Simulation summary

cubic double perovskite barium iron molybdate | r2SCAN | density of states within about 0.2 eV of the Fermi level 0.181 states/eV per atom | spin polarisation near the Fermi level -100 % | largest spin moment on one atom 3.889 μB [observed: ordered moment = 4.1 μB (for Fe, give or take 0.1, at 10 K, by neutron diffraction, on a powder)]
BaLaAl8 in Cmmm | PBE (remark: doubtful) | density of states within about 0.2 eV of the Fermi level 0.384 states/eV per atom